| crystal | space group | case | theory | remark | result | observed |
|---|---|---|---|---|---|---|
| B20 chromium monogermanide | - | -0.75% uniaxial strain along [111] | PBEsol | - | lattice parameter along the a axis 4.695 Å; D_calc 8.000 g/cm^3; avg. NN distance rNN 2.377 Å; shortest Cr–neighbor distance in the first coordination shell 2.366 Å; longest Cr bond length in the first coordination shell 2.901 Å; average lateral strain 0.196 % | unstrained CrGe (FeSi type, P213): a = 4.78 Å |
| ZrTi3Bi2P2 (zirconium titanium bismuth phosphide) | P3m1 | - | PBEsol | - | formation enthalpy -0.89 eV/atom | - |
| RuNi4Si5 | Cmmm | - | PBEsol | - | D_calc 6.975 g/cm^3; avg. NN distance rNN 2.417 Å; lattice parameter along the a axis 3.988 Å; lattice parameter b 19.77 Å; c 2.876 Å; average distance from the Ni site to its 14 nearest neighbors 2.608 Å | - |
| intermetallic TaWNiAl | F-43m | - | rMS-RPBEl | - | volume per atom 14.8 Å^3/atom | - |
| CoNiSn2 | P21/m | - | PBEsol | - | lowest ω_opt(Γ) (< 0 if imaginary) 69.83 cm-1 | - |
| B3 beryllium sulfide | - | +2% biaxial strain in the (001) plane | PBEsol+D3(BJ) | - | volume per atom 14.2 Å^3/atom | - |
| FeMo | Pm-3m | - | PBEsol | - | D_calc 9.639 g/cm^3; avg. NN distance rNN 2.571 Å; lattice parameter along the a axis 2.968 Å; average distance from the Fe site to its 8 nearest neighbors 2.571 Å | FeMo (P42/mnm): density 9 g/cm³ |
| C10H4F2O2Se | Pnma | - | r²SCAN+rVV10 | - | formation enthalpy -0.28 eV/atom | - |
| intermetallic FeCoPd | Pnma | - | PET-OMat-S (machine-learned potential) | - | bulk modulus B0 129 GPa | - |
| intermetallic Pd5In2 | Cccm | - | WC | doubtful: it includes the strain energy of another functional's geometry | formation enthalpy -0.42 eV/atom | - |
| intermetallic V2NbIr3 | P4/mmm | - | SevenNet-0 (machine-learned potential) | - | volume per atom 14.8 Å^3/atom | - |
| strontium metatantalate (SrTa2O6) | P-31m | +2.4% biaxial strain in the (10-10) plane, other dimensions held | HSE06 | - | avg. NN distance rNN 2.063 Å; shortest O–neighbor distance in the first coordination shell 1.992 Å; longest O bond length in the first coordination shell 2.004 Å | - |
| B5AlN4P2 | R3 | -1% biaxial strain in the (0001) plane | r²SCAN | - | me* 0.64 m_e | - |
| InBiSe2 (indium bismuth selenide) | C2/c | - | r²SCAN | - | volume per atom 28.6 Å^3/atom | - |
| calcium titanate (CaTiO3) | I4/m | - | PBEsol | - | volume per atom 14.1 Å^3/atom | CaTiO3 (Pnma): volume 11.18 Å³/atom (diffraction) |
| MgLaIrGe2 | I-4m2 | +3.6% uniaxial strain along [001] | PBEsol | - | average DOS within approximately ±0.2 eV of the Fermi level 0.475 states/eV per atom; ΔE vs. the undeformed cell 10.12 meV per atom; uniaxial tensile stress (negative in compression) 4.712 GPa | - |